Simulation summary

At the PET-MAD-S 1.6 (machine-learned potential) level, La$_{3}$RhZn$_{3}$Sn$_{2}$ [P$\bar{6}$2m] shows a V/N of 24 Å³/atom. According to rev-vdW-DF2, Sn$_{3}$PtS$_{8}$ [R$\bar{3}$m] has a V/N of 23 Å³/atom. At the PET-OMat-S (machine-learned potential) level, Cs$_{2}$La$_{2}$Bi$_{2}$S [I4/mmm] shows a V/N of 45 Å³/atom. According to PBEsol, HfZrTi$_{2}$O$_{8}$ [I$\bar{4}$] has a V/N of 11 Å³/atom. According to HSE06, Ga$_{3}$N$_{2}$P [Imm2] has a V/N of 14 Å³/atom. According to r2SCAN, SrRuRhSi2 [I-4m2] has a V/N of 18 Å³/atom. According to SevenNet-l3i5 (machine-learned potential), ZrPtNi$_{4}$ [F$\bar{4}$3m] has a V/N of 13 Å³/atom. At the LDA level, In$_{2}$PBi [I$\bar{4}$2d] shows a V/N of 30 Å³/atom. According to r2SCAN, TaVCrCo [I4/mmm] (remark: doubtful) has a V/N of 14 Å³/atom. At the PBEsol level, CePd2Al3In5 [No. 8] shows a V/N of 21 Å³/atom. At the MACE-MPA-0 (machine-learned potential) level, Cs$_{2}$K$_{2}$Na$_{4}$TeSe$_{3}$ [Pm] shows a V/N of 34 Å³/atom. According to PET-OMat-S (machine-learned potential), MnFeB$_{2}$ [Amm2] has a V/N of 8 Å³/atom. According to MACE-MPA-0+D3(BJ) (machine-learned potential), Li$_{4}$TeSeO$_{8}$ [P222$_{1}$] has a V/N of 10 Å³/atom. According to LDA, Mo$_{3}$Rh [Pm$\bar{3}$n] has a V/N of 15 Å³/atom. In the lab, PbS (Fm-3m) shows a volume of 25.91 Å³/atom (150 K, diffraction). At the PET-OMat-S (machine-learned potential) level, galena (PbS) [Fm-3m] shows a V/N of 27 Å³/atom. According to PET-OMat-S+D3(BJ) (machine-learned potential), ordered MoS$_{1.5}$Te$_{0.5}$ [P2/m] has a V/N of 19 Å³/atom.